HfGa (Pbcm): theory against experiment

Volume. Calculations give 18.28 Å³/atom with r2SCAN. Experiment gives 18.35 Å³/atom (diffraction).